| compound | symmetry | case | functional | remark | result | experimental value |
|---|---|---|---|---|---|---|
| GeIn2S2Te2 | Imm2 | - | PBE | - | density ρ 5.502 g cm⁻³; ⟨d_NN⟩ 2.619 Å; cell length a 5.594 Å; b-axis length 6.002 Å; lattice constant c 11.18 Å; mean radius of the first coordination shell around the indium site 2.862 Å | - |
| Ca2ZrPbO6 | P4/mmm | - | LDA | - | density ρ 5.677 g cm⁻³; ⟨d_NN⟩ 2.209 Å; cell length a 5.801 Å; lattice constant c 4.125 Å; mean distance between the calcium site and the 12 closest atoms 2.906 Å | - |
| V2HfSi | Fm-3m | +3% uniaxial strain along [001] | PBEsol | doubtful | density ρ 8.876 g cm⁻³; ⟨d_NN⟩ 2.657 Å; minimum first-shell coordination distance d_min of V 2.657 Å; longest V bond length in the first coordination shell 2.657 Å; strain averaged over the two transverse directions -1.309 % | - |
| δ-tantalum mononitride | - | - | PBE | - | density ρ 15.03 g cm⁻³; ⟨d_NN⟩ 2.209 Å; cell length a 4.417 Å; mean distance between the tantalum site and the 6 closest atoms 2.209 Å | density = 15.6 g/cm³ (δ, fcc), a = 4.323 Å (cubic, combustion-synthesized powder) |
| Pb4C3Ge | P3m1 | - | rev-vdW-DF2 | - | density ρ 8.886 g cm⁻³; ⟨d_NN⟩ 2.371 Å; cell length a 3.889 Å; lattice constant c 13.38 Å; mean radius of the first coordination shell around the lead site 2.347 Å | - |
| NbTiO4 | I-4m2 | - | PBEsol | - | density ρ 4.671 g cm⁻³; ⟨d_NN⟩ 1.988 Å; cell length a 3.903 Å; lattice constant c 9.556 Å; mean distance between the niobium site and the 6 closest atoms 1.996 Å | - |
| MgSnNb2O8 | Amm2 | - | PBE | - | density ρ 4.457 g cm⁻³; ⟨d_NN⟩ 1.927 Å; cell length a 6.379 Å; b-axis length 5.689 Å; lattice constant c 9.378 Å; mean distance between the niobium site and the 6 closest atoms 2.027 Å | - |
| As4SeO | Pc | - | rev-vdW-DF2 | - | density ρ 5.367 g cm⁻³; ⟨d_NN⟩ 2.280 Å; cell length a 6.247 Å; b-axis length 10.85 Å; lattice constant c 3.773 Å; conventional unit-cell parameter β 107.3 degrees | - |
| BePbCTe | I212121 | - | r2SCAN | - | density ρ 6.112 g cm⁻³; ⟨d_NN⟩ 2.131 Å; cell length a 4.543 Å; b-axis length 5.196 Å; lattice constant c 16.38 Å; mean distance between the lead site and the 2 closest atoms 2.347 Å | - |
| GeSc2S2Te2 | R3m | - | rVV10 | - | density ρ 4.350 g cm⁻³; ⟨d_NN⟩ 2.696 Å; cell length a 3.953 Å; lattice constant c 40.78 Å; mean distance between the scandium site and the 6 closest atoms 2.859 Å | - |
| PdPtGeSi | P4mm | - | PBEsol | - | density ρ 11.18 g cm⁻³; ⟨d_NN⟩ 2.477 Å; cell length a 3.454 Å; lattice constant c 5.005 Å; mean distance between the platinum site and the 10 closest atoms 2.719 Å | - |
| MgC2 | I4/mmm | - | PBE | - | density ρ 2.146 g cm⁻³; ⟨d_NN⟩ 1.568 Å; cell length a 3.646 Å; lattice constant c 5.627 Å; mean distance between the magnesium site and the 10 closest atoms 2.560 Å | c = 5.03 Å (CaC2 type); MgC2 (tetragonal, ThC2 type): density = 2.07 g/cm³ (X-ray) |
| Ga5AlAs6 | Pm | - | PBEsol | - | density ρ 5.019 g cm⁻³; ⟨d_NN⟩ 2.452 Å; cell length a 6.939 Å; b-axis length 4.010 Å; lattice constant c 9.813 Å; conventional unit-cell parameter β 90.03 degrees | - |
| Zr4AlN3 | P6_3/mmc | - | PBE | - | density ρ 6.302 g cm⁻³; ⟨d_NN⟩ 2.367 Å; cell length a 3.246 Å; lattice constant c 25.06 Å; mean radius of the first coordination shell around the zirconium site 2.288 Å | - |
| Si4Ge3C | P-43m | -3% biaxial strain in the (001) plane | r2SCAN | - | density ρ 4.106 g cm⁻³; ⟨d_NN⟩ 2.122 Å; minimum first-shell coordination distance d_min of C 1.994 Å; longest C bond length in the first coordination shell 1.994 Å; lattice strain perpendicular to the (001) planes 2.093 % | - |
| NbGe2Sb | P3m1 | - | r2SCAN+D3(BJ) | - | density ρ 6.143 g cm⁻³; ⟨d_NN⟩ 2.659 Å; cell length a 4.058 Å; lattice constant c 20.47 Å; mean radius of the first coordination shell around the niobium site 2.731 Å | - |
| Sc7GaN8 | Cmmm | - | LDA | - | density ρ 4.803 g cm⁻³; ⟨d_NN⟩ 2.192 Å; cell length a 6.217 Å; b-axis length 17.69 Å; lattice constant c 3.122 Å; mean distance between the gallium site and the 6 closest atoms 2.186 Å | - |
| 3C-silicon carbide | - | -3% uniaxial strain along [110] | PBE | - | density ρ 3.241 g cm⁻³; ⟨d_NN⟩ 1.873 Å; minimum first-shell coordination distance d_min of C 1.873 Å; longest C bond length in the first coordination shell 1.893 Å; strain averaged over the two transverse directions 0.425 % | unstrained SiC (3C, F-43m): density = 3.21 g/cm³ |
| cubic cesium lead tribromide | - | +1% uniaxial strain along [110] | PBEsol | - | density ρ 4.722 g cm⁻³; ⟨d_NN⟩ 3.179 Å; minimum first-shell coordination distance d_min of Br 2.940 Å; longest Br bond length in the first coordination shell 2.945 Å; strain averaged over the two transverse directions -0.391 % | unstrained CsPbBr3 (orthorhombic, Pnma): density = 4.86 g/cm³ |
| Pd4PtGe | P-6m2 | - | r2SCAN | - | density ρ 12.64 g cm⁻³; ⟨d_NN⟩ 2.597 Å; cell length a 4.408 Å; lattice constant c 5.411 Å; mean radius of the first coordination shell around the palladium site 2.813 Å | - |
| MnFePdNi9 | Amm2 | - | PBEsol | - | density ρ 9.383 g cm⁻³; ⟨d_NN⟩ 2.457 Å; cell length a 3.512 Å; b-axis length 5.001 Å; lattice constant c 15.02 Å; mean distance between the palladium site and the 12 closest atoms 2.528 Å | - |
| TiSiCSn | R3m | - | rev-vdW-DF2 | - | density ρ 5.256 g cm⁻³; ⟨d_NN⟩ 2.172 Å; cell length a 3.104 Å; lattice constant c 23.48 Å; mean distance between the titanium site and the 7 closest atoms 2.961 Å | - |
| Ni3Pt | Fm-3m | - | PBE | - | density ρ 12.53 g cm⁻³; ⟨d_NN⟩ 2.519 Å; cell length a 5.817 Å; mean distance between the platinum site and the 8 closest atoms 2.519 Å | - |
| CsCl-type lithium auride | - | - | PBEsol | - | density ρ 11.52 g cm⁻³ | - |
| thallium tetrafluoroaluminate | C2/c | - | PBEsol | - | density ρ 6.264 g cm⁻³; ⟨d_NN⟩ 1.947 Å; cell length a 13.57 Å; b-axis length 5.064 Å; lattice constant c 5.094 Å; conventional unit-cell parameter β 111.4 degrees | b = 5.074 Å (neutron powder diffraction, on the paper's own axes); TlAlF4 (tetragonal, P4/mmm): density = 6.09 g/cm³ |
| TiRuCN | R3m | - | r2SCAN | - | density ρ 7.158 g cm⁻³; ⟨d_NN⟩ 2.015 Å; cell length a 3.098 Å; lattice constant c 14.64 Å; mean distance between the ruthenium site and the 6 closest atoms 2.202 Å | - |
| HfCo2 | Fd-3m | - | PBEsol | - | density ρ 12.75 g cm⁻³; ⟨d_NN⟩ 2.527 Å; cell length a 6.759 Å; mean distance between the hafnium site and the 16 closest atoms 2.833 Å | a = 6.918 Å (C15 Cu2Mg type) |
| Nb4CP3 | Pmmm | - | PBEsol | - | density ρ 6.707 g cm⁻³; ⟨d_NN⟩ 2.363 Å; cell length a 3.392 Å; b-axis length 4.898 Å; lattice constant c 7.101 Å; mean distance between the phosphorus site and the 6 closest atoms 2.517 Å | - |
| Zr2AlN3 | I4/mmm | - | PBEsol | - | density ρ 6.389 g cm⁻³; ⟨d_NN⟩ 2.116 Å; cell length a 3.134 Å; lattice constant c 13.31 Å; mean distance between the aluminum site and the 6 closest atoms 2.148 Å | - |
| perovskite CdVO3 | Pnma | - | r2SCAN | - | density ρ 6.601 g cm⁻³; ⟨d_NN⟩ 1.976 Å; cell length a 5.334 Å; b-axis length 7.562 Å; lattice constant c 5.272 Å; shortest Cd nearest-neighbor distance 2.244 Å | a = 5.334, b = 7.523, c = 5.264 Å (X-ray powder diffraction refinement, on the paper's own axes) |
| gadolinium oxyselenide | I4/mmm | - | PBEsol | - | density ρ 7.993 g cm⁻³; ⟨d_NN⟩ 2.447 Å; cell length a 3.823 Å; lattice constant c 12.09 Å; mean distance between the selenium site and the 22 closest atoms 3.570 Å | - |
| rock-salt lanthanum phosphide | Fm-3m | - | PBEsol | - | density ρ 5.280 g cm⁻³; ⟨d_NN⟩ 2.989 Å; cell length a 5.979 Å; mean distance between the phosphorus site and the 6 closest atoms 2.989 Å | density = 5.22 g/cm³, a = 6.01 Å (rock-salt) |